DFT results

wurtzite CdSe in P63mc (-1.5% biaxial strain in the (0001) plane) was studied in PBEsol, where its lattice constant a equals 4.231 Å, its c equals 7.108 Å, its theoretical density equals 5.767 g/cm^3, its avg. NN distance r<sub>NN</sub> equals 2.614 Å, its minimum first-shell coordination distance d<sub>min</sub> of Cd equals 2.614 Å and its maximum distance from Cd to its first-shell neighbors equals 2.625 Å. Measurements on unstrained CdSe (P63mc) find a density of 5.66 g/cm³. Measurements on unstrained CdSe (hexagonal, point group 6mm, P63mc) find a = 4.3 Å (single crystal). Within PBEsol, Sr2Li2HfSe5 in C2/m (remark: doubtful) is found to have a lattice constant a of 13.64 Å and a mean distance d<sub>avg</sub> of the 4 nearest atoms from the Li site of 2.538 Å. Within r2SCAN, VZn<sub>2</sub>Al in #12 is found to have a lattice constant a of 5.334 Å, a lattice parameter b of 5.332 Å, a c of 3.860 Å, a theoretical density of 6.312 g/cm^3, an avg. NN distance r<sub>NN</sub> of 2.666 Å and an average nearest-neighbor distance around Al (CN = 12) of 2.688 Å. Within r2SCAN, Mg<sub>6</sub>AgGa<sub>2</sub> in #189 (remark: doubtful: the k-mesh, or the interpolation on it, may be too coarse) is found to have a lattice constant a of 7.925 Å and a c of 3.239 Å. InAl<sub>3</sub>Sb<sub>4</sub> in #25 was studied in r2SCAN, where its lattice constant a equals 4.432 Å, its lattice parameter b equals 8.870 Å, its c equals 6.261 Å, its theoretical density equals 4.607 g/cm^3, its avg. NN distance r<sub>NN</sub> equals 2.691 Å and its minimum first-shell coordination distance d<sub>min</sub> of Al equals 2.667 Å. Within r2SCAN, CaPd<sub>2</sub>Ge<sub>2</sub> in #139 is found to have a lattice constant a of 4.287 Å, a c of 10.19 Å, a theoretical density of 7.061 g/cm^3 and an avg. NN distance r<sub>NN</sub> of 2.659 Å. When CaPd2Ge2 (I4/mmm) is measured, a = 4.322, c = 9.967 Å (ThCr2Si2-type tetragonal, 300 K, powder XRD). Within r2SCAN, Sr<sub>2</sub>SnPbSi in #6 (under biaxial strain of +1.2% in the (010) plane) is found to have a lattice constant a of 4.224 Å, a lattice parameter b of 4.732 Å, a c of 8.249 Å, a theoretical density of 5.509 g/cm^3, an avg. NN distance r<sub>NN</sub> of 2.983 Å and a minimum first-shell coordination distance d<sub>min</sub> of Pb of 2.717 Å. Y<sub>4</sub>Ir<sub>2</sub>AgAuC<sub>2</sub> in #139 was studied in r2SCAN, where its lattice constant a equals 7.091 Å, its c equals 7.679 Å, its theoretical density equals 9.193 g/cm^3 and its avg. NN distance r<sub>NN</sub> equals 2.402 Å. Within HSE06, CdHgZn<sub>2</sub>Se<sub>4</sub> in #156 (4 GPa) is found to have a lattice constant a of 4.081 Å, a c of 13.60 Å, a theoretical density of 6.432 g/cm^3, an avg. NN distance r<sub>NN</sub> of 2.487 Å, a minimum first-shell coordination distance d<sub>min</sub> of Cd of 2.571 Å and a maximum distance from Cd to its first-shell neighbors of 2.583 Å. Within HSE06, CsRbLi<sub>3</sub>I<sub>5</sub> in #8 is found to have a lattice constant a of 16.47 Å, a lattice parameter b of 4.698 Å, a c of 11.06 Å, a theoretical density of 3.761 g/cm^3, an avg. NN distance r<sub>NN</sub> of 2.979 Å and a β (conventional cell) of 115.6 °. Within r2SCAN, TaWAu8 in Cmmm is found to have a lattice constant a of 4.073 Å, a lattice parameter b of 20.76 Å, a c of 4.076 Å, a theoretical density of 18.70 g/cm^3 and an avg. NN distance r<sub>NN</sub> of 2.859 Å. Al<sub>3</sub>GaN<sub>2</sub>As<sub>2</sub> in #38 was studied in r2SCAN, where its lattice constant a equals 3.581 Å, its lattice parameter b equals 7.065 Å, its c equals 10.01 Å, its theoretical density equals 4.309 g/cm^3, its avg. NN distance r<sub>NN</sub> equals 2.086 Å and its average nearest-neighbor distance around N (CN = 4) equals 2.016 Å. Within rev-vdW-DF2, silicon monophosphide (SiP) in #160 is found to have a lattice constant a of 3.529 Å, a c of 22.76 Å, a theoretical density of 2.397 g/cm^3, an avg. NN distance r<sub>NN</sub> of 2.280 Å, a minimum first-shell coordination distance d<sub>min</sub> of Si of 2.279 Å and a maximum distance from Si to its first-shell neighbors of 2.371 Å. When SiP (Cmc21) is measured, the density is 2.4 g/cm³ (powder). Within r2SCAN, Ba3Mg2As4 in C2/m (at 3 GPa) is found to have a lattice constant a of 16.86 Å, a lattice parameter b of 4.499 Å, a c of 7.167 Å, a theoretical density of 5.016 g/cm^3, an avg. NN distance r<sub>NN</sub> of 2.814 Å and a minimum first-shell coordination distance d<sub>min</sub> of Ba of 3.237 Å. Within r2SCAN, Al<sub>2</sub>PAs in #156 (under biaxial strain of -2.4% in the (0001) plane) is found to have a lattice constant a of 3.838 Å, a c of 6.539 Å, a theoretical density of 3.183 g/cm^3, an avg. NN distance r<sub>NN</sub> of 2.370 Å, a minimum first-shell coordination distance d<sub>min</sub> of P of 2.356 Å and a maximum distance from P to its first-shell neighbors of 2.372 Å. Within r2SCAN, K3H2F in Immm (at 3 GPa) is found to have a lattice constant a of 3.751 Å, a lattice parameter b of 5.294 Å, a c of 11.27 Å, a theoretical density of 2.053 g/cm^3, an avg. NN distance r<sub>NN</sub> of 2.629 Å and a minimum first-shell coordination distance d<sub>min</sub> of K of 2.610 Å. V5Pt in Cmmm was studied in r2SCAN, where its lattice constant a equals 4.329 Å, its lattice parameter b equals 12.33 Å, its c equals 3.024 Å, its theoretical density equals 9.254 g/cm^3 and its avg. NN distance r<sub>NN</sub> equals 2.520 Å. Within r2SCAN, K<sub>2</sub>BaMo<sub>2</sub>O<sub>8</sub> in #166 (uniaxial strain ε = +2% along [1-100]) is found to have a lattice constant a of 6.079 Å, a c of 21.33 Å, a theoretical density of 3.961 g/cm^3, an avg. NN distance r<sub>NN</sub> of 1.982 Å, a minimum first-shell coordination distance d<sub>min</sub> of K of 2.673 Å and a maximum distance from K to its first-shell neighbors of 3.181 Å. Within r2SCAN, SnSi5 in I-4m2 is found to have a lattice constant a of 3.971 Å, a c of 16.94 Å, a theoretical density of 3.223 g/cm^3, an avg. NN distance r<sub>NN</sub> of 2.408 Å, a minimum first-shell coordination distance d<sub>min</sub> of Si of 2.378 Å and a maximum distance from Si to its first-shell neighbors of 2.549 Å. In<sub>2</sub>AlNAs<sub>2</sub> in #156 was studied in r2SCAN, where its lattice constant a equals 3.950 Å, its c equals 9.689 Å, its theoretical density equals 5.332 g/cm^3 and its avg. NN distance r<sub>NN</sub> equals 2.270 Å. Within r2SCAN, B<sub>2</sub>AsN in #115 (8 GPa) is found to have a lattice constant a of 2.950 Å, a c of 4.229 Å, a theoretical density of 4.988 g/cm^3, an avg. NN distance r<sub>NN</sub> of 1.759 Å, a minimum first-shell coordination distance d<sub>min</sub> of B of 1.694 Å and a maximum distance from B to its first-shell neighbors of 1.694 Å. Within r2SCAN, YInGa<sub>2</sub>N<sub>4</sub> in #82 is found to have a lattice constant a of 4.891 Å, a c of 9.269 Å, a theoretical density of 5.980 g/cm^3, an avg. NN distance r<sub>NN</sub> of 2.025 Å, a minimum first-shell coordination distance d<sub>min</sub> of In of 2.181 Å and a maximum distance from In to its first-shell neighbors of 2.181 Å. Ta<sub>4</sub>NbVN<sub>6</sub> in #174 was studied in r2SCAN, where its lattice constant a equals 5.165 Å, its c equals 5.737 Å, its theoretical density equals 11.92 g/cm^3 and its avg. NN distance r<sub>NN</sub> equals 2.065 Å. rutile magnesium difluoride in #136 was studied in r2SCAN, where its lattice constant a equals 4.605 Å, its c equals 3.035 Å, its theoretical density equals 3.215 g/cm^3, its avg. NN distance r<sub>NN</sub> equals 1.972 Å and its smallest separation between any magnesium atom and another atom equals 1.972 Å. As measured, MgF2 (P42/mnm) has a = 4.621, c = 3.052 Å (rutile) and a density of 3.15 g/cm³ (sellaite, given as specific gravity).